Benchmark for α-PbNi(SeO3)2

### Volume
| source | value | notes |
|---|---|---|
| r2SCAN+U | 13.77 Å³/atom | calculated |
| measured | 13.62 Å³/atom | 293 K, diffraction |